cubic Zr3InC (space group Pm-3m, No. 221) was studied in GGA-PBEsol, where its enthalpy of formation equals -0.6 eV per atom.
trigonal Li2CeP2 (space group P-3m1, No. 164) was studied in r2SCAN+rVV10, where its enthalpy of formation equals -1.1 eV per atom.
tetragonal Ba2SrZr2O7 (space group I4/mmm, No. 139) was studied in r²SCAN, where its enthalpy of formation equals -3.5 eV per atom.
cubic WGa4 (space group Im-3m, No. 229) was studied in r²SCAN, where its enthalpy of formation equals -0.1 eV per atom.
trigonal Li2MgO2 (space group P-3m1, No. 164) was studied in r2SCAN+rVV10, where its enthalpy of formation equals -2.4 eV per atom.
orthorhombic LiTi2N3 (space group Cmcm, No. 63) was studied in r2SCAN+rVV10, where its enthalpy of formation equals -1.6 eV per atom.
tetragonal thallium tetracyanoborate (TlBC4N4) (space group I-4m2, No. 119) was studied in r²SCAN, where its enthalpy of formation equals 0.2 eV per atom.
rhombohedral HfZr2B2C2 (space group R-3m, No. 166) was studied in r²SCAN, where its enthalpy of formation equals -1.0 eV per atom.
Within r2SCAN+rVV10, hexagonal SrTl2 (space group P63/mmc, No. 194) is found to have an enthalpy of formation of -0.5 eV per atom.
orthorhombic TaO2I (space group Imm2, No. 44) was studied in r2SCAN+rVV10, where its enthalpy of formation equals -2.3 eV per atom.
Within r2SCAN+rVV10, orthorhombic bismuth selenide iodide (BiSeI) (space group Cmc21, No. 36) is found to have an enthalpy of formation of -0.5 eV per atom. In experiments on BiSeI (Pnma), the formation enthalpy is -102.7 kJ/mol (powder, 298 K, EMF of concentration cells).
Within r²SCAN, rhombohedral CsInMo2O8 (space group R-3, No. 148) is found to have an enthalpy of formation of -2.1 eV per atom.